Calculated properties

compound & symmetry & system & method & remark & result & experimental value \\
\hline
InAlO3 & #161 & - & TASK & - & hole effective mass (harmonic mean over directions) 2.756 m0 & - \\
ScAu5 & #216 & - & vdW-DF3-opt2 & - & E_form -0.28 eV/atom & - \\
La4Hf3ZrGe4 & #12 & - & MACE-MPA-0 (machine-learned potential) & - & bulk modulus 56 GPa & - \\
B1 gallium(III) nitride & - & - & BEEF-vdW & - & calculated energy band gap 0.37 eV & GaN (wurtzite, P63mc): band gap 3.4 eV (optical) \\
MgMoPt6 & P4/mmm & - & DFT (PBEsol) & - & E_form -0.46 eV/atom & - \\
MgLu3O & #221 & - & DFT (PBEsol) & - & crystal density 9.317 g/cm3; average nearest-neighbor distance 2.519 Å; cell length a 4.653 Å; average nearest-neighbor distance at the 2-coordinate Lu site 2.326 Å & - \\
MgPdZn2 & P4/mmm & - & SevenNet-0 (machine-learned potential) & without LO-TO splitting & maximum zone-center phonon frequency (no LO-TO splitting) 246 cm⁻¹ & - \\
Hf2Ti2CN3 & Cmmm & - & hybrid DFT (HSE06) & - & calculated energy band gap 0.00 eV & - \\
Mn2Fe4Al3In3 & I4/mmm & - & PBEsol+DMFT & - & largest lasting magnetic moment of any d shell in the paramagnetic regime 2.707 Bohr magnetons; largest instantaneous d-shell magnetic moment 3.059 Bohr magnetons & - \\
WMo3 & #129 & - & DFT-LDA & - & calculated energy band gap 0.00 eV & - \\
SiGe4 & R3m & - & PET-OMat-S (machine-learned potential) & - & volume per atom 23.1 Å³/atom & - \\
Ga7P2Sb5 & #160 & - & DFT (r2SCAN) & without LO-TO splitting & maximum zone-center phonon frequency (no LO-TO splitting) 350 cm⁻¹ & - \\
AlB4N3P2 & #160 & - & DFT (PBEsol) & - & C44 143.3 GPa; Poisson's ratio (Voigt–Reuss–Hill average) 0.227; empirical-model Hv 21.94 GPa; longitudinal sound speed in the polycrystalline material 11.36 km/s; transverse elastic wave velocity in the polycrystal 6.756 km/s; elastic Debye temperature θD 1067 K & - \\
AlCu & P6/mmm & -2.4% uniaxial strain along [1-100] & DFT (PBEsol) & - & density of states within about 0.2 eV of the Fermi energy 0.301 states/eV per atom; E_strain 3.281 meV atom⁻¹; uniaxial stress σ (positive in tension) -3.268 GPa & - \\
SnSb2O6 & #15 & - & hybrid DFT (HSE06) & - & electron effective mass 0.45 m0 & - \\
NaLiZnTe2 & #156 & - & DFT (PBEsol) & - & E_form -0.74 eV/atom & - \\